We ran N12 on Sb3Ga3N5As [P3m1, No. 156] (+1% (0001) biaxial strain) and found that its DOS within ~0.4 eV of E_F is 0.239 states/eV per atom.

We ran PET-MAD-S 1.6 (machine-learned potential) on Ti2Pd3NiGe3 [Amm2] (-2.25% biaxial strain in the (001) plane, other dimensions held) and found that its energy difference ΔE with respect to the unstrained lattice is 17.05 meV atom⁻¹ and its direction-averaged in-plane stress σ_ip (positive for tension) is -8.505 GPa.

We ran DFT-HSE06 on Sc4NiAu2Ga [R-3m] and found that its DOS within ~0.2 eV of E_F is 0.472 states/eV per atom, its G_H is 42.13 GPa, its E_Hill is 111.5 GPa, its elastic stiffness constant C11 is 164.8 GPa, its elastic stiffness constant C12 is 84.88 GPa and its elastic stiffness constant C13 is 64.90 GPa.

When potassium tetratitanate (K2Ti4O9) [C2/m, No. 12] (+2.4% uniaxial deformation along [010], cell otherwise fixed) is calculated with DFT-HSE06, the calculated minimum vertical band gap is 4.913 eV, the energy difference ΔE with respect to the unstrained lattice is 5.018 meV atom⁻¹ and the σ (uniaxial, tension positive) is 4.876 GPa. Measurements on unstrained K2Ti4O9 (C2/m) find a band gap of 3.54 eV (optical absorption edge).